According to r²SCAN+U, LiBiCu₂F₈ [#97] has a formation energy of -2.31 eV/atom.
According to DFT (r2SCAN), cadmium oxyorthosilicate [#129] has a formation energy of -1.89 eV/atom.
According to r²SCAN+rVV10, Rb₂KBP₂ [#15] has a formation energy of -0.53 eV/atom.
According to r²SCAN+rVV10, Pb₃EuCl₈ [#166] has a formation energy of -1.71 eV/atom.
According to DFT (r2SCAN), CaMg3Pt2 [C2/m] has a formation energy of -0.73 eV/atom.
According to r²SCAN+rVV10, SmH₂Br [#166] has a formation energy of -1.26 eV/atom.
At the DFT (r2SCAN) level, Ta₁₀Ga₆C [#162] shows a formation energy of -0.43 eV/atom.
According to r²SCAN+rVV10, Mg₃InSe₄ [#215] has a formation energy of -1.12 eV/atom.
At the DFT (r2SCAN) level, CoIr2Ga4 [R-3m] shows a formation energy of -0.39 eV/atom.
At the r²SCAN+rVV10 level, CaScInCl₆ [#163] shows a formation energy of -2.26 eV/atom.
According to r²SCAN+rVV10, K₂TaBr₆ [#14] has a formation energy of -1.47 eV/atom.
At the r²SCAN+rVV10 level, Cs2CuBrCl6 [I4/mmm] shows a formation energy of -1.30 eV/atom.
Measurements on Na3AlF6 (P21/c) find a formation enthalpy of -3312 kJ/mol (298 K, Kubaschewski's thermochemical tables). At the DFT (r2SCAN) level, β-cryolite (sodium aluminum hexafluoride) [#71] shows a formation energy of -3.33 eV/atom.
According to DFT (r2SCAN), Y₅Rh₂In₄ [#55] has a formation energy of -0.79 eV/atom.
At the r²SCAN+U level, Y₆NpO₁₂ [#148] shows a formation energy of -3.83 eV/atom.
At the DFT (r2SCAN) level, LaPt₂In₃ [#191] shows a formation energy of -0.73 eV/atom.
According to DFT (r2SCAN), La₂Rh₃Sn [#166] has a formation energy of -0.81 eV/atom.
At the r²SCAN+rVV10 level, C₂₄H₁₈Cl₄Mn₂N₁₂ [#2] shows a formation energy of -0.12 eV/atom.
According to DFT (r2SCAN), Ti₃V₃Ir₂ [#25] has a formation energy of -0.58 eV/atom.
According to DFT (r2SCAN), Ti₆Co₅Cu [#71] has a formation energy of -0.34 eV/atom.
At the DFT (r2SCAN) level, Ca2Au5Ga3 [Cmc21] shows a formation energy of -0.56 eV/atom.
According to DFT (r2SCAN), Na₂Cu₂F₅ [#12] has a formation energy of -2.17 eV/atom.
At the DFT (r2SCAN) level, TaTcIrGa [#216] shows a formation energy of -0.61 eV/atom.
According to DFT (r2SCAN), Mg3MnRh3 [R-3m] has a formation energy of -0.40 eV/atom.
According to r²SCAN+rVV10, BaAsN [#12] has a formation energy of -0.85 eV/atom.
According to DFT (r2SCAN), Ti₈Ga₄C₃N [#164] has a formation energy of -0.97 eV/atom.
At the DFT (r2SCAN) level, PdIn4 [P4/mmm] shows a formation energy of -0.26 eV/atom.
At the r²SCAN+rVV10 level, PdGa2I6Br2 [C2/m] shows a formation energy of -0.56 eV/atom.
At the r²SCAN+rVV10 level, C₅H₈N₂S [#63] shows a formation energy of -0.09 eV/atom.
According to r²SCAN+rVV10, K3SmHo2Te6 [C2/m] has a formation energy of -1.66 eV/atom.
According to DFT (r2SCAN), HfTiCSb [#186] has a formation energy of -0.79 eV/atom.
At the DFT (r2SCAN) level, BiMg₂O₂(PO₄) [#62] shows a formation energy of -2.50 eV/atom.